First-principles data

At the AM05 level, trigonal NaLiCdO2 [P3m1, no. 156] ((11-20)-plane biaxial strain: +3%, cell clamped out of plane) shows an E_strain of 10.04 meV per atom and an average in-plane normal stress (+ tensile, − compressive) of 3.880 GPa.

According to LDA, anti-ReO3 Cu3N (remark: without LO-TO splitting) has a top zone-centre optical mode of 710 cm^-1. When Cu3N (cubic anti-ReO3, Pm-3m) is measured, the highest zone-centre phonon is 629.1 cm⁻¹ (film, FTIR reflectivity and transmissivity).

At the r²SCAN+SOC level, orthorhombic ZrTa3Ge2 [Fmm2, no. 42] shows a density of electronic states g(E) within roughly 0.2 eV on either side of the Fermi level of 0.534 states/eV per atom.

According to PBEsol, monoclinic Zn2Ge2Bi3As [C2, no. 5] has an average volume per atom of 28.7 A^3/atom.

At the r²SCAN level, TiO2-II [Pbcn] shows a theoretical density of 4.325 g/cc, a mean NN distance of 1.869 Å, a cell length a of 4.545 Å, a unit-cell parameter b of 5.513 Å, a c lattice constant of 4.894 Å and an average distance from the Ti site to its 7 nearest neighbors of 2.136 Å. As measured, it has a density of 4.39 g/cm³ (srilankite) and a = 4.531, b = 5.501, c = 4.906 Å (powder, on the paper's own axes).

At the HSE06 level, Re4S4Te3Se [R3m] shows a theoretical Eg of 0.50 eV.

According to LDA, hexagonal Rb2NaP [P63/mmc, no. 194] (-0.75% equibiaxial strain in (0001)) has a lowest optical-branch frequency at the BZ center (negative for an imaginary mode) of 53.58 cm^-1.

According to PBEsol, Ta2Zr3 [Fmmm] has a lowest optical-branch frequency at the BZ center (negative for an imaginary mode) of 25.46 cm^-1.

At the HISS level, tetragonal Ti2NiSi [P4/mmm, no. 123] (in the V2NiSi lattice) shows a density of electronic states g(E) within roughly 0.2 eV on either side of the Fermi level of 0.285 states/eV per atom, a spin polarization around the Fermi energy of 28.73 % and a largest on-site spin moment of 0.847 Bohr magnetons.

According to SOGGA, cubic IrPdCuGa [F-43m, no. 216] ((001)-plane biaxial strain: +2%, cell clamped out of plane) has a density of electronic states g(E) within roughly 0.2 eV on either side of the Fermi level of 0.371 states/eV per atom, an average vF of 5.427 10⁵ m/s, an E_strain of 14.50 meV per atom and an average in-plane normal stress (+ tensile, − compressive) of 8.627 GPa.

At the PET-OMat-S (machine-learned potential) level, Hf4C2SbP [P-6m2] shows a lowest optical-branch frequency at the BZ center (negative for an imaginary mode) of 67.48 cm^-1.

According to PBEsol, monoclinic AgAu2TeSe3I [Cm, no. 8] (remark: without LO-TO splitting) has a top zone-centre optical mode of 213 cm^-1.